Simulation summary

formula, space group, method, remark, result, observed
delafossite LaCuO2, -, PBEsol, -, calculated least direct gap 2.38 eV, -
cobalt aluminum oxide (CoAl3O6), #148, HSE06, -, calculated least direct gap 4.85 eV, -
lithium strontium oxide (Li2SrO2), #164, r2SCAN, -, calculated least direct gap 5.06 eV, -
lithium thallium indium chloride (LiTl2InCl6), #87, r2SCAN+rVV10, -, calculated least direct gap 3.90 eV, -
Nb3SCl7, P3m1, HSE06, -, calculated least direct gap 1.73 eV, -
zinc chromium oxide (ZnCr2O7), #5, r2SCAN+U, -, calculated least direct gap 2.63 eV, -
RbLiMgO2, I-4m2, HSE06, -, calculated least direct gap 5.23 eV, -
rubidium vanadium oxide (Rb3VO4), #11, HSE06, -, calculated least direct gap 5.49 eV, -
calcium cerium bismuth oxide (CaCeBi2O6), #2, r2SCAN, -, calculated least direct gap 1.91 eV, -
K-Li-Bi compound KLi2Bi, #225, HSE06+D3, -, calculated least direct gap 1.81 eV; density 4.95 g/cm³; energy above competing phases 45 meV/atom, -
Cu1 Ge1 La3 S7, #173, HSE06, -, calculated least direct gap 2.92 eV, band gap = 2.57 eV
delafossite AgLuO2, -, HSE06, -, calculated least direct gap 4.37 eV, -
Zn2HfTiN4, Pmc21, HSE06+D3, -, calculated least direct gap 2.46 eV; density 7.75 g/cm³; energy above competing phases 32 meV/atom, -
Na2HfF6, C2/c, r2SCAN, -, calculated least direct gap 7.73 eV, -
O6 Sb1 Ti1 Tl1, #149, r2SCAN, -, calculated least direct gap 2.19 eV, -
Dy2 Ge1 I2, #166, HSE06, 4f levels left out, calculated least direct gap 0.86 eV, -